According to SCAN, Y3N2H3 [R-3m] has a formation energy of -1.34 eV/atom.

At the r²SCAN level, Ba24Zr3RuO31S [Cm] shows a formation energy of -2.80 eV/atom.

At the r²SCAN level, TiHf3RbN5 [R3m] shows a formation energy of -1.65 eV/atom.

At the r2SCAN+rVV10 level, SbO5As [Pnma] shows a formation energy of -1.42 eV/atom.

At the r²SCAN level, Nb3NdO9 [Pna21] shows a formation energy of -3.12 eV/atom.

According to r²SCAN, PtPd2NaGeSi [Imm2] has a formation energy of -0.60 eV/atom.

At the r2SCAN+rVV10 level, InBiSe3 [R3m] shows a formation energy of -0.55 eV/atom.

At the r2SCAN+rVV10 level, InTlCl2 [P213] shows a formation energy of -1.08 eV/atom.

At the r²SCAN level, Al3Sr [Cmcm] shows a formation energy of -0.27 eV/atom.

Experimentally, MgO2H2 (P-3m1) has a formation enthalpy of -924.3 kJ/mol (at 298 K). According to r²SCAN, brucite (MgO2H2) has a formation energy of -1.87 eV/atom.

According to r2SCAN+rVV10, BiRu4Zr3 [P4/mmm] has a formation energy of -0.46 eV/atom.

According to r²SCAN, Au2SrO4 [I41/a] has a formation energy of -1.25 eV/atom.

According to r²SCAN, Nb4SnRb2B8O24 [P1] has a formation energy of -2.62 eV/atom.

As measured, GeSe (Pnma) has a formation enthalpy of -50.3 kJ/mol (298.15 K, fluorine combustion calorimetry). According to optB86b-vdW, γ-GeSe [P63mc] has a formation energy of -0.25 eV/atom.

According to r2SCANh, PdAg24S7Br8 [P-1] has a formation energy of -0.20 eV/atom.

According to r²SCAN, InTl3Ca2N [R3m] has a formation energy of -0.45 eV/atom.

As measured, LiIO3 (P63) has a formation enthalpy of -120.31 kcal/mol (298 K). According to HSE06, LiIO3 [Pnma] has a formation energy of -0.85 eV/atom.

At the r2SCAN+rVV10 level, Hg30GdNaSe8S24 [Cm] shows a formation energy of -0.29 eV/atom.

According to r2SCANh, CaPdO2 [I41/amd] has a formation energy of -1.93 eV/atom.

At the r²SCAN level, CsPd4Te2 [Cmmm] shows a formation energy of -0.49 eV/atom.

Experimentally, SiO2 (P42/mnm) has a formation enthalpy of -874.4 kJ/mol, or -3.0207 eV/atom (stishovite, 298 K). At the HSE06 level, stishovite (SiO2) shows a formation energy of -2.75 eV/atom.

When SiC (phase not stated) is measured, the formation enthalpy is -65.3 kJ/mol, or -0.338 eV/atom (298 K, marked uncertain). According to r²SCAN, SiC [P-6m2] has a formation energy of -0.20 eV/atom.

At the r²SCAN level, CoTaGe [F-43m] shows a formation energy of -0.47 eV/atom.

At the r²SCAN level, InScN2 [R-3m] shows a formation energy of -1.02 eV/atom.